Lu2VAsO8 (#119) by DFT (PBEsol) (remark: doubtful) => hole effective mass (harmonic mean over directions) 5.036 m₀
HfWC2 (#187) by DFT (LDA) => lattice constant a 3.002 Å, cell length c 5.709 Å, ρ 14.40 g cm⁻³, mean nearest-neighbor separation 2.213 Å, average distance from C to its 6 nearest neighbors 2.247 Å
Co2NiSi6 (#139) by DFT (r2SCAN) (remark: doubtful: it includes the strain energy of another functional's geometry) => ΔE_f -0.4 eV/atom
cubic Rb2SnI6 by MACE-MPA-0 (machine-learned potential) => average volume per atom 46 Å³ per atom [measured: volume = 43.36 Å³/atom (diffraction)]
Ge(001) slab, 8.5 Å film, hydrogen-capped by revPBE+D3(BJ) => calculated band gap 1.4 eV
AgCrS2(11-20) slab (#160), 3.5 Å film by DFT (LDA) => total magnetic moment per atom 0.8 Bohr magnetons per atom
TiNi2Al (#225) by DFT (PBEsol) => density of electronic states g(E) within roughly 0.4 eV on either side of the Fermi level 0.788 states/eV per atom
CsRbCl2(10-10) slab (#164), 4.0 Å film by PET-OMAD-S (machine-learned potential) => surface formation energy 0.1 J/m^2
ZnSiO3(100) slab (#12), 17.6 Å film by HSE06@PBE => electron affinity (EA) 4.4 eV
SiC (#119), under +0.5% of biaxial strain in the (001) plane by DFT (PBE) => lattice constant a 3.112 Å, cell length c 4.376 Å
H2Al2S3O, sheet by r2SCAN+D3(BJ)-ATM => mean in-plane stiffness (2D Young's modulus) 62.95 N/m
WMoS4 (#59), freestanding sheet, 3 layers by PBE+D3(BJ) => electron affinity (EA) 4.2 eV
MgCu3 (R-3m) by PET-OMAD-S (machine-learned potential) => minimum optical phonon frequency ω_min at the Γ point (imaginary modes negative) 82.49 cm^-1
Y2Sc2InN5 (#160) by PET-MAD-S 1.6 (machine-learned potential) => ΔE_f -1.6 eV/atom
HfTiS2Se2 (#8), freestanding sheet, 1 layer by PBE+D3(BJ) => cleavage energy 0.5 J/m^2
WSSe (P-3m1), Cl substituting for S, 1 in 8 by PBE+D3(BJ) => lattice constant a 3.206 Å, cell length c 12.46 Å, average distance from the dopant site to its 3 nearest neighbors 2.497 Å, lattice volume change on a per-atom basis -0.420 %
Mo2S3Se (#156), neutral S-on-Mo antisite (S_Mo) (next to 6 S), 24-atom cell, from the pure elements by LAK (remark: doubtful: it includes the strain energy of another functional's geometry) => formation enthalpy 7.3 eV
Sb2STe2 (R3m) by DFT (PBE) => hole effective mass (harmonic mean over directions) 0.188 m₀
epsilon-HfH2(100) slab, 8.7 Å film by DFT (PBEsol) => geometric slab thickness excluding atomic radii 7.055 Å, minimum distance between any two atoms 1.917 Å
GeSi5N8 (#82), substitutional B impurity at the Si site (B_Si) (site 2 of 2), 1 in 10 by revTPSS => total spin magnetic moment of the cell 1 Bohr magnetons, largest on-site spin moment 0.072 Bohr magnetons
MnBi2Se2Te2 (#166) by DFT (LDA) => largest on-site spin moment 4.655 Bohr magnetons
YSc2N3(110) slab (#139), 4.6 Å film by DFT (PBE) => electron affinity (EA) 2.5 eV
BiSbSeTe2 (P1), neutral Te vacancy (next to 3 Bi and 3 Sb), 30-atom cell, from the pure elements by DFT (r2SCAN) (remark: doubtful: it includes the strain energy of another functional's geometry) => formation enthalpy 1.3 eV
BiSbTe3 (R3m) by DFT (LDA) => G_VRH 25.45 GPa, Young's modulus (Voigt–Reuss–Hill average) 63.39 GPa, elastic stiffness coefficient c11 83.19 GPa, elastic stiffness coefficient c12 21.42 GPa, elastic stiffness coefficient c13 29.33 GPa, elastic stiffness coefficient c33 52.53 GPa
SrI2 (#62), neutral missing I atom (v_I) (3-fold site), 24-atom cell, Sr-rich by SevenNet-0 (machine-learned potential) => formation enthalpy -0.9 eV
TiVO4 (Pmn21) by HSE06+D3(BJ)-ATM => calculated band gap 2.5 eV
TlAs(110) slab (#216), 9.0 Å film by DFT (PBEsol) => electron affinity (EA) 4.3 eV
YScN2 (#123) by GLLB-SC => calculated band gap 1.4 eV
InGa2P2As, (100)-oriented film, about 8 Å thick (on the ordered crystal's own axes), with Sb for the outermost As by HSE06@PBE => calculated band gap 1.8 eV
Y2BNBr2 (Cm) by PBE+D3(BJ) => average volume per atom 22 Å³ per atom
Al3In3P4As2 (#8) by LAK => hole effective mass (harmonic mean over directions) 0.355 m₀
tetragonal PbO, neutral missing Pb atom (v_Pb), under -1.5% of biaxial strain in the (001) plane, 32-atom cell, O-rich by rev-vdW-DF2 => formation enthalpy 1.7 eV